PET-MAD-S 1.6 (machine-learned potential) gives silicon-XII ((0001)-plane biaxial strain: -2%) a V/N of 17.7 Å^3/atom. Measurements on unstrained Si (Fd-3m) find a volume of 20.02 Å³/atom (298 K, diffraction).
WC gives α-quartz SiO2 (space group P3221) (+3% uniaxial strain along [1-100]) (remark: without LO-TO splitting) a highest Γ-point phonon frequency of 1098 cm-1. Experiment gives unstrained SiO2 (P3221) a highest zone-centre phonon of 1157 cm⁻¹ (1.5 K, infrared reflectivity fit).
PW91 gives a sheet of MoSe2 (+2.4% uniaxial strain in its plane, at right angles to a shortest lattice vector, other dimensions held) a hole eff. mass (directional harmonic avg.) of 0.625 m₀.
HSE06@PBE gives an ultrathin sheet of YLuCl6 an electron affinity of 2.52 eV.